Simulation summary

crystal & symmetry & case & functional & result & experimental value \\
\hline
hexagonal rubidium antimonide & P6_3/mmc, #194 & - & r2SCAN meta-GGA & mass per unit volume 3.176 g/cm3; avg. NN distance rNN 3.713 Å; unit cell dimension a 6.370 Å; c-axis lattice parameter 11.25 Å; average distance from the Rb site to its first coordination shell 4.037 Å & a = 6.29, c = 11.17 Å (Na3As type); Rb3Sb (cubic): density 3.64 g/cm³ (X-ray density) \\
3C-silicon carbide & - & uniaxially strained by -1.2% along [001] & DFT-LDA & mass per unit volume 3.304 g/cm3; avg. NN distance rNN 1.871 Å; shortest Si–neighbor distance in the first coordination shell 1.871 Å; longest Si–neighbour distance in the first coordination sphere 1.871 Å; mean transverse normal strain 0.323 % & unstrained SiC (β, F-43m): density 3.19 g/cm³ (whiskers) \\
hexagonal InI3O9 & P6_3, #173 & - & DFT (PBE) & mass per unit volume 4.789 g/cm3; avg. NN distance rNN 1.895 Å; unit cell dimension a 9.711 Å; c-axis lattice parameter 5.430 Å; mean bond length between the In site and its 6 nearest neighbours 2.183 Å & a = 9.541, c = 5.266 Å (293 K, diffraction) \\
tetragonal ScMnBC & P4mm, #99 & - & DFT (PBEsol) & mass per unit volume 4.779 g/cm3; avg. NN distance rNN 1.842 Å; unit cell dimension a 3.339 Å; c-axis lattice parameter 7.651 Å; mean bond length between the Mn site and its 4 nearest neighbours 2.101 Å & - \\
trigonal cadmium mercury telluride Cd3HgTe4 & P3m1, #156 & - & DFT (PBEsol) & mass per unit volume 6.337 g/cm3; avg. NN distance rNN 2.813 Å; unit cell dimension a 4.590 Å; c-axis lattice parameter 15.05 Å; mean bond length between the Te site and its 4 nearest neighbours 2.815 Å & - \\
tetragonal calcium manganese iridium phosphide CaMnIrP2 & I-4m2, #119 & - & DFT (PBEsol) & mass per unit volume 7.660 g/cm3; avg. NN distance rNN 2.450 Å; unit cell dimension a 3.963 Å; c-axis lattice parameter 9.640 Å; mean bond length between the Ir site and its 4 nearest neighbours 2.295 Å & - \\
cubic LiZnAuSn intermetallic & F-43m, #216 & - & r2SCAN meta-GGA & mass per unit volume 9.233 g/cm3; avg. NN distance rNN 2.830 Å; unit cell dimension a 6.535 Å; mean bond length between the Zn site and its 8 nearest neighbours 2.830 Å & - \\
trigonal B2PSb & P3m1, #156 & - & DFT (PBE) & mass per unit volume 4.834 g/cm3; avg. NN distance rNN 2.048 Å; unit cell dimension a 3.464 Å; c-axis lattice parameter 5.764 Å; mean bond length between the B site and its 4 nearest neighbours 2.138 Å & - \\
B2 ZrPd & Pm-3m, #221 & - & DFT (PBEsol) & mass per unit volume 9.056 g/cm3; avg. NN distance rNN 2.866 Å; unit cell dimension a 3.309 Å; mean bond length between the Zr site and its 8 nearest neighbours 2.866 Å & - \\
cubic tungsten gallium nitride W3GaN & Pm-3m, #221 & uniaxially strained by -1.2% along [001] & DFT (PBEsol) & mass per unit volume 15.60 g/cm3; avg. NN distance rNN 2.201 Å; shortest N–neighbor distance in the first coordination shell 2.017 Å; longest N–neighbour distance in the first coordination sphere 2.047 Å; mean transverse normal strain 0.252 % & - \\
rhombohedral Si3Ge3N8 & R3, #146 & - & DFT (PBE) & mass per unit volume 4.613 g/cm3; avg. NN distance rNN 1.774 Å; unit cell dimension a 9.440 Å; c-axis lattice parameter 5.796 Å; mean bond length between the Si site and its 4 nearest neighbours 1.770 Å & - \\
cubic K2GaBO4 & F-43m, #216 & - & r2SCAN meta-GGA & mass per unit volume 3.441 g/cm3; avg. NN distance rNN 1.927 Å; unit cell dimension a 7.547 Å; mean bond length between the Ga site and its 4 nearest neighbours 1.797 Å & - \\
monoclinic Cu3GeO4 & Cm, #8 & - & rVV10 & mass per unit volume 5.838 g/cm3; avg. NN distance rNN 1.951 Å; unit cell dimension a 5.335 Å; unit-cell edge length b 3.854 Å; c-axis lattice parameter 9.373 Å; angle β between the conventional lattice vectors a and c 105.0 degrees & - \\
Rb2CsScF6 & I4/m & - & r2SCAN meta-GGA & mass per unit volume 3.753 g/cm3; avg. NN distance rNN 2.273 Å; unit cell dimension a 6.496 Å; c-axis lattice parameter 9.705 Å; mean bond length between the Cs site and its 6 nearest neighbours 2.864 Å & - \\
monoclinic SnGe7O8 & Cm, #8 & - & rVV10 & mass per unit volume 4.582 g/cm3; avg. NN distance rNN 1.965 Å; unit cell dimension a 9.467 Å; unit-cell edge length b 6.266 Å; c-axis lattice parameter 9.227 Å; angle β between the conventional lattice vectors a and c 90.50 degrees & - \\
rhombohedral Cd2Zn3Se2Te3 & R3m, #160 & - & DFT (PBE) & mass per unit volume 5.388 g/cm3; avg. NN distance rNN 2.658 Å; unit cell dimension a 4.371 Å; c-axis lattice parameter 53.75 Å; mean bond length between the Cd site and its 4 nearest neighbours 2.720 Å & - \\
ZrCuHg2 & F-43m & +3% biaxial strain in the (001) plane & r2SCAN meta-GGA & mass per unit volume 12.15 g/cm3; avg. NN distance rNN 2.915 Å; shortest Zr–neighbor distance in the first coordination shell 2.915 Å; longest Zr–neighbour distance in the first coordination sphere 2.915 Å; out-of-plane strain normal to (001) -4.461 % & - \\
nickeline (NiAs) & P63/mmc & - & DFT (PBE) & mass per unit volume 7.621 g/cm3; avg. NN distance rNN 2.456 Å; unit cell dimension a 3.649 Å; c-axis lattice parameter 5.051 Å; mean bond length between the Ni site and its 8 nearest neighbours 2.473 Å & density 7.72 g/cm³ (hexagonal), a = 3.6, c = 5.01 Å (NiAs type) \\
zinc blende cadmium selenide & - & +1% equibiaxial strain in (001) & DFT (PBEsol) & mass per unit volume 5.600 g/cm3; avg. NN distance rNN 2.642 Å; shortest Se–neighbor distance in the first coordination shell 2.642 Å; longest Se–neighbour distance in the first coordination sphere 2.642 Å; out-of-plane strain normal to (001) -1.454 % & unstrained CdSe (zincblende, F-43m): density 5.7 g/cm³ (300 K) \\
orthorhombic TiSi2O6 & C222, #21 & - & DFT (PBEsol) & mass per unit volume 2.362 g/cm3; avg. NN distance rNN 1.639 Å; unit cell dimension a 5.142 Å; unit-cell edge length b 9.411 Å; c-axis lattice parameter 5.811 Å; mean bond length between the Ti site and its 4 nearest neighbours 1.797 Å & - \\
HfCl4 & P2/c & - & PBE+D3(BJ) & mass per unit volume 3.899 g/cm3; unit-cell edge length b 7.388 Å; c-axis lattice parameter 6.175 Å; angle β between the conventional lattice vectors a and c 108.5 degrees; mean bond length between the Hf site and its 6 nearest neighbours 2.478 Å & density 3.9 g/cm³, a = 6.327, b = 7.377, c = 6.2 Å (diffraction, on the paper's own axes) \\
rhombohedral CeC3O6H3 & R3m, #160 & - & DFT (PBEsol) & mass per unit volume 3.446 g/cm3; avg. NN distance rNN 1.288 Å; unit cell dimension a 10.65 Å; c-axis lattice parameter 4.050 Å; mean bond length between the Ce site and its 9 nearest neighbours 2.526 Å & a = 10.706, c = 4.12 Å (296 K, diffraction) \\
cubic lanthanum aluminum carbide La3AlC & Pm-3m, #221 & +1.5% equibiaxial strain in (001) & DFT (PBE) & mass per unit volume 5.261 g/cm3; avg. NN distance rNN 2.826 Å; shortest C–neighbor distance in the first coordination shell 2.579 Å; longest C–neighbour distance in the first coordination sphere 2.640 Å; out-of-plane strain normal to (001) -0.846 % & - \\
CdHgSe2 & P4/mmm & - & r2SCAN meta-GGA & mass per unit volume 8.354 g/cm3; avg. NN distance rNN 2.858 Å; unit cell dimension a 4.042 Å; c-axis lattice parameter 5.729 Å; mean bond length between the Se site and its 6 nearest neighbours 2.860 Å & - \\